First-principles data

boron nitride [Fmm2, no. 42], +1.2% biaxial strain parallel to (010); DFT (LDA); theoretical band gap: 2.91 eV; vs experiment: unstrained BN (phase not stated): band gap = 6.0 eV (indirect)
InGa3O6 [R3], +1.5% uniaxial strain along [0001], other dimensions held; GLLB-SC; theoretical band gap: 4.07 eV; vs experiment: (In0.25Ga0.75)2O3 (alloy): band gap = 4.55 eV (film)
Al8 S1 Se5 Te2 [Pm, no. 6]; PBE+D3(BJ); theoretical band gap: 0.99 eV
HfZrO4, sheet, -1% uniaxial strain in its plane, at right angles to a shortest lattice vector; HSE06@PBE; theoretical band gap: 6.55 eV
GeSe, sheet; HSE06@PBE; theoretical band gap: 1.26 eV
barium aluminum tantalate [P4/mmm, no. 123]; DFT-HSE06; theoretical band gap: 2.20 eV
Cs2AuSbI6 [P4/mmm]; DFT-r2SCAN; theoretical band gap: 0.00 eV
2H-SiC [P63mc]; AM05; theoretical band gap: 2.13 eV; vs experiment: band gap = 3.3 eV (2H, 298 K, indirect, approximate)
Ba2ZrTiO6 [P4/mmm], +1.2% uniaxial strain along [100]; DFT-PBE; theoretical band gap: 2.21 eV; vs experiment: unstrained Ba2ZrTiO6 (alloy, Pm-3m): band gap = 3.3 eV (diffuse reflectance)
Al1 As5 Ga2 In2 [R3m, no. 160], +1% uniaxial deformation along [11̄00]; DFT-PBE; theoretical band gap: 0.00 eV
NaCl-type rubidium bromide; DFT-r2SCAN; theoretical band gap: 4.84 eV; vs experiment: band gap = 7.4 eV (rocksalt)
rock-salt calcium telluride; HSE06@PBE; theoretical band gap: 2.34 eV; vs experiment: optical gap = 4.1 eV
Cu1 In3 [P4/mmm, no. 123]; DFT-PBEsol; theoretical band gap: 0.00 eV
As2 Ge2 Te5 [P3̄m1, no. 164], -0.5% uniaxial deformation along [112̄0]; HSE06@PBE; theoretical band gap: 0.51 eV
tetragonal zirconium dioxide, ε = +3% along [110], all other strain components zero; DFT-PBEsol; theoretical band gap: 3.67 eV; vs experiment: unstrained ZrO2 (tetragonal, P42/nmc): band gap = 5.8 eV
hexagonal cadmium selenide, under +0.75% shear between [112̄0] and [11̄00]; HSEsol; theoretical band gap: 1.59 eV; vs experiment: unstrained CdSe (hexagonal, P63mc): band gap = 1.7 eV
In1 Te3 [R3m, no. 160]; MS2; theoretical band gap: 0.00 eV
Cd1 Mg4 S3 Se2 [R3m, no. 160]; DFT-r2SCAN; theoretical band gap: 2.77 eV
S1 Se1 Sn1 [C2/m, no. 12]; GW (G₀W₀@PBEsol) (remark: doubtful: the k-points may have missed a band edge, or a crossing of bands); theoretical band gap: 1.22 eV; vs experiment: S1 Se1 Sn1 (alloy, P-3m1): band gap = 1.59 eV (nanostructure, diffuse reflectance)
Co2 Cu2 Ni1 [R3m, no. 160], -1.5% biaxial strain parallel to (0001); LAK; theoretical band gap: 0.00 eV
strontium zinc oxide [Pnma, no. 62]; DFT-PBEsol (remark: doubtful: this method may have relaxed the cell to another structure than the given one); theoretical band gap: 1.90 eV; vs experiment: SrZnO2 (Pnma): band gap = 3.95 eV (nanostructure, optical absorption edge)
CaPbTi2O6 [P4mm], +0.75% uniaxial strain along [110]; DFT-PBEsol; theoretical band gap: 1.59 eV
Nb1 Si2 Ta1 [Pmm2, no. 25], -2% uniaxial deformation along [001]; SCAN; theoretical band gap: 0.00 eV
Co1 Mn1 [P4/mmm, no. 123], -2% biaxial strain parallel to (110); LDA (VWN); theoretical band gap: 0.00 eV